First-principles data

ordered Hf0.25Zr0.25Ti0.5NbGe (Amm2, No. 38), P = 16 GPa by r2SCAN => calculated VBM–CBM gap 0.00 eV
Zn3SnPb2As3Sb3 (Cm, No. 8) by PBEsol => calculated VBM–CBM gap 0.00 eV
La3Cu2Ga4 (C2/m) by HSE12 => calculated VBM–CBM gap 0.00 eV
Mg4NiPtS8 (magnesium nickel platinum sulfide) (C2/m, No. 12), uniaxial strain ε = +1.6% along [100] by HSE06 => calculated VBM–CBM gap 0.00 eV
W3CrO12 (tungsten chromium oxide) (Cm, No. 8), P = 20 GPa by rSCAN => calculated VBM–CBM gap 1.37 eV
orthorhombic dichromium boride by HSE06 => calculated VBM–CBM gap 0.00 eV [experiment: band gap = 0 eV (a metal, no gap)]
ordered In0.125Ga0.875Te0.375Se0.625 (P3m1, No. 156) by GW (G₀W₀@r2SCAN) => calculated VBM–CBM gap 1.30 eV
RbCaSbI6 (P312, No. 149) by LDA (VWN) => calculated VBM–CBM gap 2.58 eV
Hf2VW3 (P4/mmm) by r2SCAN+SOC => calculated VBM–CBM gap 0.00 eV
VAg2 (C2/m) by r2SCAN => calculated VBM–CBM gap 0.00 eV
Sr2VO4 (I4/mmm), on the lattice of Sr2SiO4 by r2SCAN => calculated VBM–CBM gap 0.00 eV [experiment: Sr2VO4 (I4/mmm): band gap = 0.2 eV (film, optical conductivity)]
NaLiGeTeO6 (R3) by HSE06 => calculated VBM–CBM gap 5.20 eV
ordered BiScSe2Te0.25S0.75 (Pm, No. 6) by r2SCAN0 => calculated VBM–CBM gap 2.13 eV
ZnSbAs (P3m1, No. 156), lattice fixed to that of HgSbAs by LDA => calculated VBM–CBM gap 0.00 eV
PdFeOTe (Pmmn), spins parallel by optB86b-vdW => calculated VBM–CBM gap 0.00 eV
NaAgCdSeS (P3m1, No. 156), uniaxial strain ε = +3% along [1-100] by M06 => calculated VBM–CBM gap 1.42 eV
ZrMnPt2 (P4/mmm) by PBEsol => calculated VBM–CBM gap 0.00 eV
SnVF5 (tin vanadium fluoride) (Immm, No. 71), ↑↓↑↓ spin stacking of (001) planes by r2SCAN => calculated VBM–CBM gap 0.50 eV
alpha-N (Pa-3), -3.6% uniaxial strain along [110], other dimensions held by TASK => calculated VBM–CBM gap 8.42 eV [experiment: N2 (Pa-3): optical gap = 8.5 eV (film, 6 K, VUV absorption)]
MgGa2SiN4 (I-42m, No. 121) by HSE06 => calculated VBM–CBM gap 4.21 eV
MoTe2 (molybdenum ditelluride) (P63mc, No. 186) by r2SCAN+rVV10 => calculated VBM–CBM gap 0.00 eV [experiment: MoTe2 (2H, P63/mmc): band gap = 0.88 eV (300 K, infrared measurement at ambient conditions)]
V-W-Pd compound V6WPd (Fmmm, No. 69) by SOGGA => calculated VBM–CBM gap 0.00 eV
Cu2Sb-type MnAlGe (P4/nmm), -1% uniaxial strain along [100] by rev-vdW-DF2+SOC => calculated VBM–CBM gap 0.00 eV [experiment: unstrained MnAlGe (P4/nmm): band gap = 0 eV (metallic, no gap)]
Co-Ag-Ni compound Co4AgNi (P-6m2, No. 187) by HSE06 => calculated VBM–CBM gap 0.00 eV